r²SCAN predicts that AlB2-type Al₂Th has an atomic volume of 23.4 Å^3/atom. As measured, it has a volume of 23.13 Å³/atom (diffraction).

HSE06 gives Ca₇Ge₁₆MgO₄₀ [P1, triclinic] an atomic volume of 11.3 Å^3/atom.

r²SCAN gives La3CuSiSe7 [P63] an atomic volume of 25.7 Å^3/atom.

r²SCANh predicts that Ca7Ag16MgSe16 [P-3m1] has an atomic volume of 22.9 Å^3/atom.

r²SCAN predicts that MnN₃Zr₂ [C2/m, monoclinic] has an atomic volume of 11.8 Å^3/atom.

r²SCAN+rVV10 predicts that Zn₅Zr₃ [P4/mmm, tetragonal] has an atomic volume of 17.0 Å^3/atom.

r²SCAN predicts that Ca₅Pd₂Sb [I4/mcm, tetragonal] has an atomic volume of 27.9 Å^3/atom.

r²SCAN predicts that BGa₃In₂₈O₄₈ [P1̄, triclinic] has an atomic volume of 12.8 Å^3/atom.

HSE06 gives Ca8ZrTi7O24 [I4/m] an atomic volume of 11.4 Å^3/atom.

r²SCAN+U predicts that güggenite (Cu₂MgO₃) has an atomic volume of 9.9 Å^3/atom. In experiments on Cu2MgO3 (Pmmn), the volume is 9.94 Å³/atom (diffraction).

HSEsol predicts that GeIn₂Te [I4̄2d, tetragonal] has an atomic volume of 31.6 Å^3/atom.

r²SCAN gives Bi₁₆MoO₅₆Ti₁₅ [P1̄, triclinic] an atomic volume of 12.8 Å^3/atom.

r²SCAN gives Pt2Sn3 [P63/mmc] an atomic volume of 21.6 Å^3/atom. Measurements on Pt2Sn3 (P63/mmc) find a volume of 21.08 Å³/atom (diffraction).

r²SCAN predicts that Al₁₆CuGa₈In₇O₄₈ [C2, monoclinic] has an atomic volume of 11.5 Å^3/atom.

r²SCAN+rVV10 gives Rb2ZrTe3 [P21/c] an atomic volume of 38.0 Å^3/atom.

optB86b-vdW gives ScZrSe6 [Pm] an atomic volume of 23.6 Å^3/atom.

r²SCANh gives Ag₁₆Hg₇O₃₂RuSi₈ [P1, triclinic] an atomic volume of 14.1 Å^3/atom.

r²SCAN predicts that TiMnPt2 [P4/mmm] has an atomic volume of 15.1 Å^3/atom.

r²SCAN+rVV10 gives ordered Hg₀.₂₅Zn₀.₇₅Se [I4̄2m, tetragonal] an atomic volume of 23.9 Å^3/atom.

r²SCAN+rVV10 gives Mg₂₃Te₃₂WZn₈ [P4̄2m, tetragonal] an atomic volume of 32.0 Å^3/atom.

r²SCAN predicts that alpha-cadmium sulfate has an atomic volume of 12.2 Å^3/atom. Measurements on CdSO4 (Pmn21) find a volume of 12.12 Å³/atom (diffraction).

r²SCAN gives Au₂Er [I4/mmm, tetragonal] an atomic volume of 20.2 Å^3/atom. As measured, Au2Er (I4/mmm) has a volume of 19.94 Å³/atom (diffraction).

r²SCAN+rVV10 gives LaMg₃ [Fm3̄m, cubic] (spin-paired calculation) an atomic volume of 26.1 Å^3/atom. As measured, LaMg3 (Fm-3m) has a volume of 26.29 Å³/atom (diffraction).

HSEsol gives Cd₃Mg₁₂PbTe₁₆ [I4̄3m, cubic] an atomic volume of 34.0 Å^3/atom.